Calculated properties

InP (F-43m) with Te on 3.12% of the P sites (6.1×10²⁰ cm⁻³), periodic array of neutral dopants, at the undoped r2SCAN+rVV10 lattice, no spin-orbit coupling
functional: HSE06 on r2SCAN geometries
remark: not checked against measurements; the sampled k-points may miss some valleys
E<sub>F</sub> − E<sub>C</sub> (undoped host with the same number of electrons in jellium): 0.990 eV

isolated neutral Na–Cs atom pair, energetically lowest electronic state obtained
functional: scalar-relativistic r2SCAN
excitation energy from the lowest to the next electron configuration found at 1 Å: 0.25 eV
excitation energy from the lowest to the next electron configuration found at 1.1 Å: 0.40 eV
excitation energy from the lowest to the next electron configuration found at 1.2 Å: 0.57 eV
excitation energy from the lowest to the next electron configuration found at 1.3 Å: 0.71 eV
excitation energy from the lowest to the next electron configuration found at 1.4 Å: 0.81 eV
excitation energy from the lowest to the next electron configuration found at 1.5 Å: 0.85 eV

a-InGaZnO<sub>4</sub> (cooling rate 270 K/ps), In atom (bonded to 5 O at 2.06 to 2.27 Å), defect-free quenched configuration #2
functional: HSE06 on r2SCAN geometries
remark: such values missed their lab check, which had only other elements; a learned potential made the glass
¹¹⁵In quadrupolar coupling constant C_Q: 442 MHz

rhodium (Rh), diffusion of the Si<sub>Rh</sub>-Vac<sub>Rh</sub> complex, path: the lowest for long-range travel
functional: r²SCAN
remark: the same calculation in PBEsol missed its lab check
volume of migration, defined as +∂E<sub>m</sub>/∂p: 2.6 Å³
dE_m/dε for in-plane biaxial strain, (111) plane (ε > 0 in tension, min. over orientations): -88 meV/%
rate of change of the diffusion barrier with equibiaxial tensile strain in the (111) plane, highest value over orientations: -8 meV/%
lower limit over orientations of the slope of hopping barrier versus tensile strain, uniaxial loading along [100]: -83 meV/%
maximum strain derivative of the migration barrier over orientations, uniaxial stress along [100] (tensile strain positive): 14 meV/%

extra Na atom in organosilicate glass (SiCOH) with one methyl group to three Si, in the 0 charge state, mean over the most stable site of each cell
functional: r²SCAN
remark: not checked against measurements; the glass is a bond-switching model
solution energy with respect to elemental bulk Na: 0.84 eV
incorporation energy relative to an isolated Na atom: -0.24 eV

amorphous Si3N4 with 4.3 F and 4.3 NH per nm², etch step (*N)3SiF + HF(g) + NH3(g) → (*N)2SiF2 + *NH + NH3(g) (HF breaking the Si-N back bond, with NH3 as the proton's relay), at the Si that starts bonded to F at 1.58, N at 1.73, N at 1.77 and N at 1.80 Å, whose 1.80 Å bond breaks, 1.16 nm² cell
functional: HSE06-D3(BJ)//r2SCAN+rVV10
remark: its edge-sharing tetrahedra may be unusually reactive; one patch of a glass that a learned potential made; one site of one small amorphous model; the surface is metastable, as it has a lower form
calculated electronic band gap of the thin slab model at the end of the step, including surface states, with any evolved gas removed: 5.04 eV
E<sub>HOMO</sub> − E<sub>vac</sub> of the slab (after the step, any gaseous product desorbed): -6.97 eV
lowest unoccupied eigenvalue of the reacted slab, referenced to the vacuum level, with no gas-phase products present: -1.93 eV

cobalt (Co) (Fm-3m)
functional: GGA-PBEsol
mean atomic volume: 10.4 Å³/atom
measured: volume = 11.17 Å³/atom (diffraction)

SiO<sub>2</sub> on 4H-SiC(0001) and (000-1) (model 3), C atom (bonded to 3 Si at 1.85 Å; 0.0 Å from the defect's centre; 0.9 Å into the 4H-SiC from the interface at the C face (000-1) of 4H-SiC) at a C dangling bond (backed by three Si) (charge 0; spin moment 1 μB; 0.9 Å into the 4H-SiC from the interface at the C face (000-1) of 4H-SiC) in a stack
functional: HSE
remark: one small model of the interface
carbon partial atomic charge (IAO scheme, ground state): -0.82 e